DFT results

Formula & Space group & Case & Method & Remark & Result & expt. \\
\hline
InGaS3 & R32 & (10-10) surface, 5.5 Å film & PBEsol & - & average nearest-neighbor distance ⟨d$_{NN}$⟩ 2.297 angstrom; z$_{max}$ − z$_{min}$ of the slab's atomic positions 6.548 angstrom; smallest interatomic separation 2.144 angstrom & - \\
Na$_{3}$LiF$_{4}$ & Pm$\bar{3}$m & - & r2SCAN+D4 & - & mean high-frequency relative permittivity 1.849; long-wavelength index of refraction (isotropic average) 1.360; Δn (n$_{e}$ − n$_{o}$) 0.000 & - \\
chalcopyrite CGSe & - & (110) slab, 10.0 Å slab & PBE & - & surface formation energy 0.3 J/m² & - \\
rhombohedral perovskite cesium triiodogermanate & - & - & WC & - & mean atomic volume 40 Å^3/atom & volume 42.79 Å³/atom (293 K, diffraction) \\
BaNi$_{2}$P$_{4}$ & I4/mmm & V$_\text{Ni}^{0}$ defect, supercell size: 28 atoms & PBEsol & - & average DOS within approximately ±0.4 eV of the Fermi level 0.369 states/eV per atom & - \\
CaGaAl$_{2}$As & P3m1 & (11$\bar{2}$0) slab, 8.5 Å slab & LDA & - & ionization potential 3.9 eV & - \\
cubic cadmium difluoride & - & (110) slab, 21.0 Å slab & PBEsol & - & EA 4.6 eV & CdF2 (fluorite, Fm-3m): electron affinity 4 eV (single crystal, photoemission yield) \\
Ti2PbC & P63/mmc & Mg substituting for Ti, 1 in 16 & LDA & - & average DOS within approximately ±0.4 eV of the Fermi level 0.471 states/eV per atom & - \\
Pb3Ge2Si & P3m1 & (11-20) surface, 9.0 Å film & PBEsol+D3 & doubtful: it includes the strain energy of another functional's geometry & surface formation energy 0.7 J/m² & - \\
MnFe & Pm$\bar{3}$m & Zn$_\text{Mn}$ defect, 6.25% Zn doping & LDA & doubtful: the average over energy may be far from the value at the Fermi level itself, and can even change the other way & average DOS within approximately ±0.4 eV of the Fermi level 1.476 states/eV per atom & - \\
CdCr$_{2}$Se$_{4}$ (cadmium selenochromite) & I4$_{1}$/amd & Ti$_\text{Cr}$ defect, 1 of 8 replaced & r2SCAN & - & substitution energy E$_{sub}$ -1.0 eV & - \\
SnSi$_{5}$Ge$_{5}$C & Pm & - & PBEsol & - & average DOS within approximately ±0.4 eV of the Fermi level 0.127 states/eV per atom & - \\
NaCuSe & P4/nmm & (100) slab, 10.1 Å slab & PBE & - & EA 3.4 eV & - \\
CdI2-type hafnium(IV) sulfide & - & 2D sheet, thickness of 3 layers & PBE0@PBE & - & computed smallest direct gap 3.619 eV & - \\
PbSb$_{2}$Te$_{4}$ & R$\bar{3}$m & - & HSE06 & - & computed bandgap 0.4 eV & - \\
ferroelectric lithium metatantalate & - & - & PBEsol & - & mean atomic volume 10 Å^3/atom & volume 10.57 Å³/atom (293 K, diffraction) \\
A15 Ta$_{3}$Sn & - & - & LDA & - & unit cell dimension a 5.228 angstrom & a = 5.278 Å (beta-W type, polycrystal, X-ray diffraction) \\
potarite (PdHg) & P4/mmm & (110) surface, 12.7 Å film & r2SCAN & - & average DOS within approximately ±0.2 eV of the Fermi level 0.252 states/eV per atom & - \\
GaAl$_{3}$N$_{4}$ & P3m1 & - & PBEsol & - & computed max. energy gap near E$_{F}$ 3.299 eV; computed energy gap between occupied and unoccupied states 3.299 eV & Al0.75Ga0.25N (alloy, wurtzite, P63mc): band gap 5.25 eV (film, 300 K, deep-UV photoluminescence) \\
AgCuNiSn & F$\bar{4}$3m & - & MACE-MPA-0 (machine-learned potential) & - & heat of formation 0.0 eV atom⁻¹ & - \\
Pb2SeTe & P1 & neutral Pb-on-Se antisite (site 2 of 3), 24-atom cell, from the pure elements & r2SCAN & - & E$_{form}$ 2.9 eV & - \\
InGaO$_{3}$ & R3c & - & PBE & doubtful: it includes the strain energy of another functional's geometry & mixing energy relative to In$_{2}$O$_{3}$ and Ga$_{2}$O$_{3}$ in the R$\bar{3}$c structure 24.02 meV atom⁻¹ & - \\
Cd$_{6}$SSe$_{2}$Te$_{3}$ & P3m1 & V$_\text{Cd}^{0}$ defect (site 2 of 6), 36-atom simulation cell, with respect to the elemental phases & PET-OMat-S (machine-learned potential) & - & E$_{form}$ 2.7 eV & - \\
Al$_{4}$PAs$_{3}$ & Pmm2 & Ge$_\text{As}$ defect (site 2 of 2), 1 of 12 replaced & PBE & doubtful: it includes the strain energy of another functional's geometry & substitution energy E$_{sub}$ 1.9 eV & - \\
Ga$_{2}$TeSe & Cm & 2D sheet, thickness of 2 layers & PBE+D3(BJ) & - & cleavage energy 0.3 J/m² & - \\
ilmenite-type zinc tin trioxide & R$\bar{3}$ & - & HSE06@PBE & - & computed bandgap 3.2 eV & optical gap 3.7 eV (at an unstated temperature, by optical absorption) \\
PbSnS$_{2}$ & R$\bar{3}$m & (10$\bar{1}$0) slab, 7.1 Å slab & PET-MAD-S 1.6 (machine-learned potential) & - & surface formation energy 0.3 J/m² & - \\
Si$_{5}$GeN$_{8}$ & Cc & C$_\text{N}$ defect (site 8 of 8), 1 of 16 replaced & AM05 & doubtful: it includes the strain energy of another functional's geometry & substitution energy E$_{sub}$ 4.0 eV & - \\
Ni$_{2}$CuSn & Ama2 & (100) slab, 8.6 Å slab & MACE-MPA-0 (machine-learned potential) & - & surface formation energy 1.2 J/m² & - \\
Hf$_{3}$Ge$_{2}$ & P4/mbm & (100) slab, 10.7 Å slab & PBEsol & - & surface formation energy 2.4 J/m² & - \\
PtNiZn$_{2}$ & Pmmm & (110) slab, 10.7 Å slab & PBEsol & - & average DOS within approximately ±0.2 eV of the Fermi level 0.386 states/eV per atom & - \\
ScAg2 & I4/mmm & (110) surface, 7.6 Å film & r2SCAN & - & computed bandgap 0.0 eV & - \\